Computed values

Task: estimate the r²SCAN+rVV10 result for tetragonal MgAc2SiN4 [I-4, no. 82].
Answer: volume 15.0 A^3/atom

Q: What does HSE06 give for tetragonal spinel manganomanganic oxide?
A: The volume is 11.2 A^3/atom.
Experiment gives it a volume of 11.22 Å³/atom (diffraction).

Task: estimate the r2SCAN result for pyrochlore aluminium trifluoride.
Answer: volume 14.0 A^3/atom
Experimentally, AlF3 (R-3c) has a volume of 10.92 Å³/atom (diffraction).

Q: What does r2SCAN give for monoclinic AlLiSiO4 [Pc, no. 7]?
A: The volume is 11.5 A^3/atom.
As measured, AlLiSiO4 (Pna21) has a volume of 11.54 Å³/atom (diffraction).

Q: What does r2SCAN give for trigonal In4Sc2O9 [P-3c1, no. 165]?
A: The volume is 12.4 A^3/atom.

Task: estimate the r²SCAN+rVV10 result for rhombohedral VNb3AgS8 [R3m, no. 160].
Answer: volume 18.6 A^3/atom

Task: estimate the r2SCAN result for OsAsS [P21].
Answer: volume 16.8 A^3/atom

Q: What does r2SCAN give for orthorhombic phosphoryl nitride (PON) [I212121, no. 24]?
A: The volume is 12.4 A^3/atom.

Task: estimate the r²SCAN+rVV10 result for rhombohedral Sn2MgCa2S5 [R-3m, no. 166].
Answer: volume 22.6 A^3/atom

Task: estimate the r2SCAN result for trigonal Hg2Ta3C2 [P-3m1, no. 164].
Answer: volume 14.9 A^3/atom

Task: estimate the r2SCAN result for rhombohedral ThY2CsAs2Te2 [R-3m, no. 166].
Answer: volume 31.9 A^3/atom

Q: What does r2SCAN give for tetragonal ZnCu2SiTe4 [I-4, no. 82]?
A: The volume is 26.6 A^3/atom.

Q: What does r2SCAN give for orthorhombic LaB3C3 [Cmme, no. 67]?
A: The volume is 11.8 A^3/atom.

Q: What does r²SCAN+rVV10 give for tetragonal Zn13K2Se14 [P-4m2, no. 115]?
A: The volume is 23.1 A^3/atom.

Task: estimate the r2SCAN result for monoclinic BiGdO3 [P21/m, no. 11].
Answer: volume 16.0 A^3/atom

Q: What does r2SCAN give for cubic Cr3In2O12 [P213, no. 198]?
A: The volume is 17.6 A^3/atom.

Task: estimate the r2SCAN result for trigonal Au2Ta2C [P-3m1, no. 164].
Answer: volume 15.4 A^3/atom

Task: estimate the r²SCAN+rVV10 result for monoclinic GaInAg2Te2Se2 [C2, no. 5].
Answer: volume 28.8 A^3/atom

Q: What does r2SCAN give for monoclinic Ca5Ba3Na2B6N12 [P2/m, no. 10]?
A: The volume is 14.7 A^3/atom.

Task: estimate the r2SCAN result for orthorhombic Au3Ca8Si12 [Cmmm, no. 65].
Answer: volume 21.8 A^3/atom

Task: estimate the r²SCAN+U result for cubic VBO4 [P-43n, no. 218].
Answer: volume 17.5 A^3/atom

Q: What does HSE06 give for trigonal YLa7O12 [P3m1, no. 156]?
A: The volume is 16.0 A^3/atom.

Task: estimate the r2SCAN result for Ir3Pt19Cu2Si12 [P-42m].
Answer: volume 15.1 A^3/atom

Task: estimate the r²SCAN+rVV10 result for rhombohedral Sn4Sc18N17 [R-3m, no. 166].
Answer: volume 13.1 A^3/atom